DFT results

With DFT-r2SCAN, we obtain for In₂SiO₃ (#2) a volume of 16.4 Å³/atom.
Calculations on CaNiMoO4(O2) (P212121) with r2SCAN+U yield a volume of 12.3 Å³/atom.
Calculations on BaGa₃SbO₅ (#5) with DFT-r2SCAN yield a volume of 16.2 Å³/atom.
Calculations on zircon-type YVO₄ with DFT-r2SCAN yield a volume of 13.3 Å³/atom. In experiments on it, the volume is 13.28 Å³/atom (diffraction).